## lithium protactinium oxide (LiPa3O8) (Pm-3m, No. 221), gap: HSE06, wavelength: 589, thickness: 500
r2SCAN with independent particles and HSE06's gap, where absorption reaches 1 per μm results
remark: by direct transitions alone, 0.70 eV above the indirect gap
photon energy at which absorption reaches 1 per μm: 4.77 eV

## La3Co4Si4Cl (I-4m2)
DFT (r2SCAN) results
bulk modulus: 88 GPa

## palladium aluminum oxide (Pd2AlO6) (P2/m, No. 10)
DFT (r2SCAN) results
volume: 10 Å³ per atom

## TeSe2 (C2, No. 5)
QSGW results
least direct gap by QSGW: 1.44 eV

## BiMgSbO6 (P4_2nm, No. 102)
hybrid DFT (HSE06) results
calculated band gap: 1.8 eV

## Ca11Pt2Ge17O48 (P1)
hybrid DFT (HSE06) results
calculated band gap with spin-orbit coupling: 3.41 eV
density: 5.16 g/cm³
energy above competing phases: 31 meV/atom

## tetragonal diplatinum silicide, face: (0 0 1), rich: Si
DFT (r2SCAN) results
surface energy of the lowest termination of (001) at the Si-rich limit: 1.36 J/m²
work function of the lowest termination of (001) at the Si-rich limit: 4.96 eV

## ordered Cd0.75Zn0.25O (Pmn2_1, No. 31)
hybrid DFT (HSE06) results
calculated least direct gap: 1.30 eV
calculated band gap with spin-orbit coupling: 1.29 eV
experimental value: Cd0.75Zn0.25O (alloy, Fm-3m): optical gap = 2.8 eV

## lanthanum orthovanadate (I4_1/a, No. 88)
DFT (r2SCAN) results
mean surface energy of the equilibrium shape: 0.84 J/m²
share of the equilibrium shape on its main form of face: 46 %
flatness of the equilibrium shape: 1.2
elongation of the equilibrium shape: 1
sphericity of the equilibrium shape: 0.94
formation energy of a 5 nm particle: -3.178 eV per atom

## Pb2ZnSi2O7 (P4_2/mnm, No. 136)
DFT (r2SCAN) results
net moment: 0.0 μB per atom

## bismuth cuprate (P-1, No. 2)
r2SCAN+U+rVV10 results
energy of formation: -1.2 eV per atom

## thorium tantalum nitride (ThTaN3) (Pmn2_1, No. 31), (2 1 0) surface
DFT-PBEsol results
surface energy: 1.8 J/m²

## Pr8RhV4O20(AsO4)3 (I-42m, No. 121)
hybrid DFT (HSE06) results
remark: 4f levels left out
calculated band gap with spin-orbit coupling: 2.35 eV

## Hf-Ga compound Hf5Ga3 (P6_3/mcm, No. 193), He_{i} center
DFT (r2SCAN) results
remark: in a cell of 16 atoms
binding energy of one added He atom: -2.25 eV
volume that one added He atom takes up: 4.8 Å³

## Rb13K4CuC18O18N18 (C2, No. 5)
DFT (r2SCAN) results
volume: 16 Å³ per atom

## strontium phosphide (Sr2P) (R-3m, No. 166), (01-18) surface
DFT (r2SCAN) results
remark: perhaps lowered by a distortion
surface energy: 0.5 J/m²

## calcium tin nitride (CaSnN2) (P6_3/mmc, No. 194)
hybrid DFT (HSE06) results
calculated band gap: 2.8 eV
experimental value: CaSnN2 (R-3m): band gap = 2.3 eV (UV-vis diffuse reflectance)

## GdSnI8O23Cl (P1)
r2SCAN+rVV10 results
calculated band gap: 3.0 eV

## MnNi23Sn8 (Amm2)
DFT (r2SCAN) results
density: 9.64 g/cm³
energy above competing phases: 30 meV/atom
cohesive energy: 4.39 eV/atom
states at Fermi level: 0.57 per eV per atom

## Ir4Si3As2Te3(1 0 1) surface (P-1, No. 2)
r2SCAN+rVV10 results
surface energy: 1.7 J/m²

## Hg30Be8SnTcSe40 (P1, No. 1)
r2SCAN+rVV10 results
energy of formation: -0.3 eV per atom

## Fe2VO4(AsO4) (Amm2, No. 38)
r2SCAN+U results
calculated band gap: 2.5 eV

## magnesium nickel oxide (Mg4NiO5) (Fdd2, No. 43), ion: O, by: vacancy, directions: 1
r2SCAN+U (on a learned potential's structures, which DFT didn't relax again where its forces were small, with any size correction from that potential's own relaxations) results
remark: here with no correction for the supercell's size
migration barrier for O by vacancies along the easiest path: 0.53 eV

## lutetium yttrium sulfide (LuYS3) (Pnma, No. 62)
r2SCAN+rVV10 results
shear modulus: 36 GPa
Young's modulus: 93 GPa

## CsInF3 (Fm-3m)
hybrid DFT (HSE06) results
calculated least direct gap: 4.26 eV
calculated band gap with spin-orbit coupling: 3.86 eV

## LiAl5Sb4Te2 (C2, No. 5)
r2SCAN+rVV10 results
calculated band gap: 1.6 eV

## lanthanum scandium oxide (LaSc2O4) (Cmcm, No. 63)
DFT (r2SCAN) results
density: 5.46 g/cm³
energy above competing phases: 71 meV/atom
cohesive energy: 6.92 eV/atom
states at Fermi level: 0.20 per eV per atom

## Ba-Ni-Ga compound BaNi5Ga3 (P-6m2, No. 187)
DFT (r2SCAN) results
shear modulus: 36 GPa
Young's modulus: 96 GPa

## Rh3RuO6 (R3), (01-12) surface
DFT (r2SCAN) results
remark: may be polar
surface energy: 1.6 J/m²

## Ba3Ge2Si2Te (I-42m, No. 121)
r2SCAN+rVV10 results
net moment: 0.0 μB per atom

## Sc2CS (R-3m, No. 166)
DFT (r2SCAN) results
energy of formation: -1.6 eV per atom

## chalcopyrite lithium gallium ditelluride
G0W0 with the Wannier-Mott model (from r2SCAN) results
remark: with the binding by the Wannier-Mott model
energy of the lowest direct exciton by G0W0 and the Bethe-Salpeter equation: 2.99 eV